DFT results

Crystal  Space group  System  observed  Functional  Result
GaS  R3m  isolated sheet, 2 monolayers  GaS (P63/mmc): ionisation energy = 6.5 eV (ultraviolet photoemission in ultrahigh vacuum)  LDA  ionization energy 6.1 eV
WMo6  C2/m  -  -  PBEsol  density of states within about 0.2 eV of the Fermi level 0.578 states/eV per atom